DFT results

| Crystal | Space group | System | expt. | Theory | Remark | Result |
|---|---|---|---|---|---|---|
| InBiPBr | - | 2D sheet, at an in-plane biaxial strain of +2% | - | PBEsol | - | theoretical largest energy gap near the Fermi level 0.309 eV; theoretical E$_{LUMO}$ − E$_{HOMO}$ 0.036 eV |
| BAlN2 | P-4m2 | Si substituting for Al, under -1% of biaxial strain in the (001) plane (on the ordered crystal's own axes), 1 in 8 | - | WC | - | theoretical largest energy gap near the Fermi level 3.007 eV; theoretical E$_{LUMO}$ − E$_{HOMO}$ 0.000 eV |
| beta-LaSc3B4O12 | R32 | - | - | HSE06 | - | theoretical largest energy gap near the Fermi level 6.526 eV; theoretical E$_{LUMO}$ − E$_{HOMO}$ 6.526 eV |
| cubic ordered Al$_{0.25}$In$_{0.75}$N | P-43m | neutral O$_{\mathrm{i}}$, calculated in a cell of 32 atoms | - | HSEsol | - | theoretical largest energy gap near the Fermi level 1.321 eV; theoretical E$_{LUMO}$ − E$_{HOMO}$ 1.321 eV |
| monoclinic ordered In$_{0.375}$Al$_{0.625}$P | Cm | - | - | PBE | - | theoretical largest energy gap near the Fermi level 1.483 eV; theoretical E$_{LUMO}$ − E$_{HOMO}$ 1.483 eV |
| monoclinic ordered In$_{0.5}$Ga$_{1.5}$O$_{3}$ | Cm | neutral In$_{\mathrm{Ga}}$ (site 2 of 3), calculated in a cell of 30 atoms | In0.5Ga1.5O3 (alloy): band gap 4.55 eV (film) | LDA | - | theoretical largest energy gap near the Fermi level 1.727 eV; theoretical E$_{LUMO}$ − E$_{HOMO}$ 1.727 eV |
| trigonal Mg$_{6}$S$_{2}$Se$_{3}$Te | P3m1 | Br$_{\mathrm{Se}}$ (site 1 of 3), 1 in every 12 substituted | - | r²SCAN+rVV10 | - | theoretical largest energy gap near the Fermi level 1.893 eV; theoretical E$_{LUMO}$ − E$_{HOMO}$ 0.000 eV |
| RbLuOS | R3m | Cl substituting for S, 1 in 7 | - | PBE | - | theoretical largest energy gap near the Fermi level 2.075 eV; theoretical E$_{LUMO}$ − E$_{HOMO}$ 0.000 eV |
| rhombohedral InGaZnO$_{4}$ | R3m | Ge$_{\mathrm{Ga}}$, 1 in every 4 substituted | undoped InGaZnO4 (R-3m): band gap 3.27 eV (powder, optical gap) | PBEsol | - | theoretical largest energy gap near the Fermi level 1.012 eV; theoretical E$_{LUMO}$ − E$_{HOMO}$ 0.000 eV |
| zinc-blende BP | F-43m | Ge substituting for P, 1 in 27 | undoped BP (F-43m): band gap 2.0 eV (300 K) | PBEsol | - | theoretical largest energy gap near the Fermi level 0.978 eV; theoretical E$_{LUMO}$ − E$_{HOMO}$ 0.000 eV |
| trigonal ordered Cd$_{0.25}$Zn$_{0.75}$O | P3m1 | neutral V$_{\mathrm{O}}$ (site 3 of 4), calculated in a cell of 32 atoms | Cd0.25Zn0.75O (alloy, P63mc): band gap 2.46 eV (film, near-band-edge luminescence) | PBEsol | - | theoretical largest energy gap near the Fermi level 0.867 eV; theoretical E$_{LUMO}$ − E$_{HOMO}$ 0.867 eV |
| 2H-SiC | P63mc | neutral C-on-Si antisite, 36-atom cell | undoped SiC (P63mc): band gap 3.33 eV (optical) | HSE06@PBE | - | theoretical largest energy gap near the Fermi level 3.196 eV; theoretical E$_{LUMO}$ − E$_{HOMO}$ 3.196 eV |
| hexagonal La$_{2}$O$_{2}$S | P-3m1 | - | - | HSE03 | - | theoretical largest energy gap near the Fermi level 3.946 eV; theoretical E$_{LUMO}$ − E$_{HOMO}$ 3.946 eV |
| rhombohedral AlGaMgO$_{4}$ | R3m | neutral V$_{\mathrm{O}}$ (next to 3 Ga), calculated in a cell of 28 atoms | - | HSE06@PBE | - | theoretical largest energy gap near the Fermi level 3.263 eV; theoretical E$_{LUMO}$ − E$_{HOMO}$ 3.263 eV |
| trigonal CaMg$_{2}$Sb$_{2}$ | P-3m1 | Ge$_{\mathrm{Sb}}$, with 16.7% germanium | - | LDA | - | theoretical largest energy gap near the Fermi level 0.579 eV; theoretical E$_{LUMO}$ − E$_{HOMO}$ 0.000 eV |
| Y$_{2}$Te$_{2}$Se | - | Sb$_{\mathrm{Te}}$ in a sheet, 1 in every 14 substituted | - | HSE03 | - | theoretical largest energy gap near the Fermi level 0.437 eV; theoretical E$_{LUMO}$ − E$_{HOMO}$ 0.254 eV |
| CaZnO2 | P3m1 | Cu substituting for Ca (site 1 of 3), 1 in 12 | - | HSE06 | - | theoretical largest energy gap near the Fermi level 1.374 eV; theoretical E$_{LUMO}$ − E$_{HOMO}$ 0.000 eV; net magnetic moment of the simulation cell (spin only) 1 Bohr magnetons; highest spin magnetic moment among all atomic sites 0.623 Bohr magnetons |
| orthorhombic AlAs | Cmc2$_{1}$ | Sn$_{\mathrm{Al}}$, doped at 1 in 16, biaxially strained by -1% in the (10-10) plane | undoped AlAs (zincblende, F-43m): band gap 2.15 eV (300 K, indirect) | PBEsol | - | theoretical largest energy gap near the Fermi level 1.034 eV; theoretical E$_{LUMO}$ − E$_{HOMO}$ 0.000 eV |
| w-BN | - | - | BN (hexagonal, P63/mmc): band gap 5.97 eV (single crystal) | PBEsol | - | theoretical largest energy gap near the Fermi level 5.053 eV; theoretical E$_{LUMO}$ − E$_{HOMO}$ 5.053 eV |
| monoclinic GaAl$_{2}$N$_{3}$ | Cm | - | GaAl2N3 (alloy, P63mc): band gap 4.87 eV (film, optical transmittance and reflectance) | PBE | - | theoretical largest energy gap near the Fermi level 3.154 eV; theoretical E$_{LUMO}$ − E$_{HOMO}$ 3.154 eV |
| monoclinic In$_{4}$AlP$_{3}$As$_{2}$ | Cm | S$_{\mathrm{P}}$ (next to 4 In), 1 in every 9 substituted | - | PBEsol | - | theoretical largest energy gap near the Fermi level 0.201 eV; theoretical E$_{LUMO}$ − E$_{HOMO}$ 0.000 eV |
| hexagonal HfSiO$_{4}$ | P-6m2 | N$_{\mathrm{O}}$ (next to 1 Si), 1 in every 24 substituted | undoped HfSiO4 (amorphous): band gap 6.0 eV | HSE06 | - | theoretical largest energy gap near the Fermi level 2.667 eV; theoretical E$_{LUMO}$ − E$_{HOMO}$ 2.538 eV; net magnetic moment of the simulation cell (spin only) 1 Bohr magnetons; highest spin magnetic moment among all atomic sites 0.566 Bohr magnetons |
| rock-salt LiCl | - | Pt$_{\mathrm{Li}}$, 1 in every 16 substituted | undoped LiCl (rock-salt, Fm-3m): band gap 9.5 eV (approximate) | HSE06@PBE | doubtful | theoretical largest energy gap near the Fermi level 2.306 eV |
| orthorhombic Pb$_{2}$HfTiO$_{6}$ | Pmm2 | Cl$_{\mathrm{O}}$ (next to 1 Hf and 1 Ti), with 8.33% chlorine | - | HSE06 | - | theoretical largest energy gap near the Fermi level 1.793 eV; theoretical E$_{LUMO}$ − E$_{HOMO}$ 1.459 eV; net magnetic moment of the simulation cell (spin only) 1 Bohr magnetons; highest spin magnetic moment among all atomic sites 0.851 Bohr magnetons |